How well do first-principles methods describe YbAu4 (I4/m)?

Volume
- calculated, r2SCAN+rVV10: 18.63 Å³/atom
- calculated, DFT-r2SCAN: 19.06 Å³/atom
- calculated, DFT-PBE: 19.61 Å³/atom
- experiment: 18.13 Å³/atom (diffraction)